formula & symmetry & method & remark & computed E_gap [eV] & observed \\
\hline
rhombohedral Al3O3N & R-3m & HSE06 & - & 5.86 & - \\
tetragonal Li2O & P4_2/mnm & DD-r²SCANH & - & 7.20 & Li2O (Fm-3m): band gap 8.0 eV (single crystal) \\
monoclinic ZrBi2O4F2 & P2_1/c & HSE06 & - & 4.37 & - \\
Al2SbAs & P-4m2 & HSE06 with spin-orbit coupling & - & 1.14 & - \\
Mg4HgCd3Zn4As8 & C2/c & r2SCAN & - & 0.53 & - \\
monoclinic Bi3AsTe3 & P2_1/m & HSE06 & without spin-orbit coupling & 0.38 & - \\
orthorhombic ZnGeN2 & Pna21 & G0W0 with spin-orbit coupling & - & 3.40 & band gap 3.2 eV (powder, diffuse reflectance at room temperature) \\
monoclinic Li2SiO3 & C2/m & HSE06 & - & 8.91 & - \\
tetragonal TiCrN2 & I4_1/amd & r2SCAN & - & 0.00 & - \\
trigonal W4Ti3Si4N13 & P-3m1 & r2SCAN & - & 0.00 & - \\
Cs4FeRuO6 & Amm2 & r²SCAN+U & - & 0.00 & - \\
wolframite-type ScTaO4 & P2/c & DD-r²SCANH with spin-orbit coupling & - & 6.61 & - \\